formula & symmetry & system & observed & method & theoretical largest gap near E$_{F}$ [eV] & theoretical highest occupied to lowest unoccupied eigenvalue gap [eV] \\
\hline
chalcopyrite CuAlSe2 & I-42d & Br substituting for Se, 1 in 16 & undoped CuAlSe2 (I-42d): band gap = 2.74 eV (single crystal, 77 K, photoreflectance A exciton) & HLE16 & 1.467 & 0.000 \\